Computed values

ordered Mg0.5Cd0.25Zn0.25Te (space group No. 115) (at 3 GPa) was studied in DFT (LDA), where its atomic volume equals 29 Å³ per atom.

Within DFT-HSE06, AgGa3As2Se2 (space group P-4m2) (+2.4% biaxial strain in the (110) plane) is found to have an a-axis length of 4.006 Å, a unit-cell parameter c of 12.28 Å, a density of 5.271 g cm⁻³, a mean distance to the closest neighbouring atom of 2.497 Å, a minimum first-shell distance around Se of 2.468 Å and a maximum distance from Se to its first-shell neighbors of 2.702 Å.

TaNbSi (space group Fmmm) was studied in MS1, where its calculated bandgap energy equals 0.0 eV.

Within r2SCAN+rVV10, MgCdZnSe3 (space group P63mc) is found to have a ΔH_f of -1.0 eV atom⁻¹.

Mg3Zr (space group No. 123) was studied in r2SCAN+rVV10 (remark: doubtful: it includes the strain energy of another functional's geometry), where its ΔH_f equals 0.0 eV atom⁻¹.

Al2ZrN2 (space group No. 12) was studied in BEEF-vdW, where its atomic volume equals 12 Å³ per atom.

zircon-type HfSiO4 was studied in DFT-HSE06, where its ΔH_f equals -3.4 eV atom⁻¹. Experiment gives HfSiO4 (I41/amd) a formation enthalpy of -2050 kJ/mol, or -3.542 eV/atom (powder, 298 K, drop solution calorimetry).

Within WC, MgScNO (space group No. 123) (at 3 GPa) is found to have an atomic volume of 10 Å³ per atom.